Calculated properties

1. Fe8Al3 [R-3m], (11-20) surface: DFT-r2SCAN γ$_{surf}$ 2.07 J/m²
2. MgNi$_4$Al$_8$ [I4/mmm]: DFT-r2SCAN bulk elastic modulus 131 GPa
3. RhPt$_3$Bi$_8$ [P2/m]: r2SCAN+rVV10 ρ 12.56 g/cm^3, decomposition energy ΔE$_d$ (compound minus competing phases) 5 meV per atom, E$_{coh}$ per atom 3.97 eV per atom, N(E$_F$) 0.32 per eV per atom
4. CdZnSeS [R3m]: r2SCAN+rVV10 r2SCAN Boltzmann-transport lattice thermal conductivity κ$_l$ along the best-conducting direction at 300 K 10.07 W/(m K)
5. LiThHg$_2$ [Fm$\bar{3}$m]: r2SCAN, intrinsic part, bands filled at 300 K SHC for spin along the spin-current direction (r2SCAN) 0 ħ/e S/cm, spin-Hall conductivity (SHC) at the r²SCAN level 99 ħ/e S/cm
6. CaAl$_2$P$_2$ (10$\bar{1}$0) [P6$_3$/mmc]: DFT-r2SCAN γ$_{surf}$ 0.87 J/m²
7. Y166 (YMn6Sn6) [No. 191]: DFT-r2SCAN (remark: the magnetic order is undecided) maximum local moment m$_{max}$ 3.73 μ_B, spontaneous magnetization 0.95 T, abs((N_↑ − N_↓)/(N_↑ + N_↓)) at E$_F$ 39 %, magnetic energy difference ΔE = E$_{other}$ − E$_{FM}$ (lowest-energy other order) 0.0 meV per magnetic atom [expt.: ordered moment 1.95 μB (single crystal, for Mn, 1.5 K, single-crystal neutron diffraction)]
8. AgCu$_2$SbS$_4$ [I$\bar{4}$], temperature: 300: r2SCAN+rVV10 four-phonon scattering fraction for heat-carrying modes at 300 K from the Boltzmann transport equation with r2SCAN 28.9 %, MFP below which phonons contribute 50% of κ$_{lat}$ at 300 K (r²SCAN, BTE) 39.8 nm